{"formula": "CaWMnP2", "sg": "#119", "case": "uniaxial strain ε = +2% along [100]", "xc": "PBEsol+SOC", "magnetic moment per atom [μB/atom]": 0.5}
{"formula": "PbSnS2", "sg": "#38", "xc": "MS0", "average electron effective mass [m_0]": 0.22}
{"formula": "TiIr2", "sg": "#227", "xc": "PET-MAD-S 1.6 (machine-learned potential)", "Debye temperature (elastic) [K]": 354.8}
{"formula": "VAu", "sg": "#123", "case": "uniaxial strain ε = -1.5% along [001]", "xc": "AM05", "density of states within about 0.2 eV of the Fermi energy [states/eV per atom]": 1.366, "⟨vF⟩ [10⁵ m/s]": 3.269}
{"formula": "Ba2HfFeO6", "sg": "#225", "xc": "HSE12", "maximum local spin moment [μB]": 1.980}
{"formula": "Cs5AuO2Te", "sg": "P4/mmm", "case": "-0.75% uniaxial strain along [001]", "xc": "GGA-PBEsol", "onset of the high-absorption region (α ≥ 10/μm) [eV]": 2.556, "power reflection coefficient at 589 nm [%]": 16.59, "index of refraction at 589 nm": 2.372, "extinction coefficient k at 589 nm": 0.062, "index of refraction at 193 nm": 1.563, "extinction coefficient k at 193 nm": 1.044}
{"formula": "Pb2HgSn3S6", "sg": "#12", "xc": "r²SCAN", "average electron effective mass [m_0]": 0.19}
{"formula": "Zn3SeTe2", "sg": "#9", "xc": "r²SCAN", "cell parameter a [angstrom]": 7.303, "lattice parameter b [angstrom]": 12.65, "lattice constant c [angstrom]": 7.298, "ρ_calc [g/cc]": 5.541, "mean nearest-neighbour distance [angstrom]": 2.524, "∠(a, c) of the conventional cell [degrees]": 109.4}
{"formula": "NiCo2HfO6", "sg": "#146", "case": "+2.4% biaxial strain parallel to (0001)", "xc": "AM05", "magnetic moment per atom [μB/atom]": 0.2}
{"formula": "trigonal BaSi2", "sg": "P-3m1", "case": "+1.6% uniaxial strain along [11-20], other dimensions held", "xc": "HSE", "density of states within about 0.2 eV of the Fermi energy [states/eV per atom]": 0.208, "⟨vF⟩ [10⁵ m/s]": 6.692}
{"formula": "cubic K2SnCl6", "sg": "Fm-3m", "case": "-2% biaxial strain in the (001) plane", "lab value": "unstrained K2SnCl6 (Fm-3m): volume 27.45 Å³/atom (diffraction)", "xc": "r²SCAN", "mean atomic volume [Å^3/atom]": 27}
{"formula": "Ag12Bi3Sn", "sg": "#123", "xc": "r²SCAN", "remark": "doubtful: the k-mesh, or the interpolation on it, may be too coarse", "cell parameter a [angstrom]": 4.355, "lattice constant c [angstrom]": 16.90}
{"formula": "Ta6PdPt", "sg": "#200", "case": "+1.6% strain along [111], no Poisson relaxation", "xc": "r²SCAN", "mean nearest-neighbour distance [angstrom]": 2.669, "min. Pt–1NN distance [angstrom]": 2.894, "d_max from Pt to its first coordination shell [angstrom]": 2.914}
{"formula": "Be5Fe", "sg": "F-43m", "case": "spins alternating (111) planes", "xc": "mTASK", "calculated Eg [eV]": 0.0}
{"formula": "TiMo3Se2Te6", "sg": "#156", "case": "-1% biaxial strain parallel to (0001)", "xc": "r2SCAN+rVV10", "mean atomic volume [Å^3/atom]": 25}
{"formula": "SrAu3Ni2", "sg": "#191", "xc": "r²SCAN", "spin polarisation near the Fermi level [%]": -43.27, "VRH shear modulus G [GPa]": 48.80, "Hill-averaged Young's modulus [GPa]": 128.5, "C11 [GPa]": 163.3, "C12 [GPa]": 82.17, "C13 [GPa]": 90.03}
{"formula": "Ag2CdSiSeTe3", "sg": "Cm", "case": "Cm order with 50% unlike pairs", "xc": "HSE", "calculated Eg [eV]": 1.1}
{"formula": "C10H10F6ClN2P", "sg": "#12", "case": "[100]–[010] shear strain: +4.5%", "xc": "r2SCAN+rVV10", "remark": "doubtful: the differences between the cells may be largely numerical noise or rounding", "calculated Eg [eV]": 4.6}
{"formula": "vanadium digermanide", "sg": "#180", "case": "+1% biaxial strain parallel to (0001)", "xc": "GGA-PBEsol", "remark": "doubtful: the average over energy may be far from the value at the Fermi level itself, and can even change the other way", "density of states within about 0.2 eV of the Fermi energy [states/eV per atom]": 0.616}
{"formula": "NbW8", "sg": "#139", "case": "+1.5% biaxial strain parallel to (001)", "xc": "GGA-PBEsol", "mean atomic volume [Å^3/atom]": 16}
{"formula": "L12 Fe3Ga", "sg": "Pm-3m", "lab value": "volume 12.67 Å³/atom (diffraction)", "xc": "MACE-MPA-0 (machine-learned potential)", "mean atomic volume [Å^3/atom]": 12}
{"formula": "C32H16O6", "sg": "#14", "case": "at a pressure of 2 GPa", "lab value": "C32H16O6 (P21/c) at ambient pressure: volume 10.56 Å³/atom (diffraction)", "xc": "rVV10", "mean atomic volume [Å^3/atom]": 9}
{"formula": "Cu5GaAl4", "sg": "#123", "xc": "PET-OMat-S (machine-learned potential)", "C11 [GPa]": 93.06, "C12 [GPa]": 109.4, "C13 [GPa]": 105.9, "C33 [GPa]": 171.4, "C44 [GPa]": 55.49}
{"formula": "Cs2AlGaC4O12", "sg": "#2", "case": "uniaxial strain ε = -2% along [100]", "xc": "RS-DDH", "calculated lowest direct bandgap [eV]": 7.986, "optical transition energy (median) [eV]": 16.94}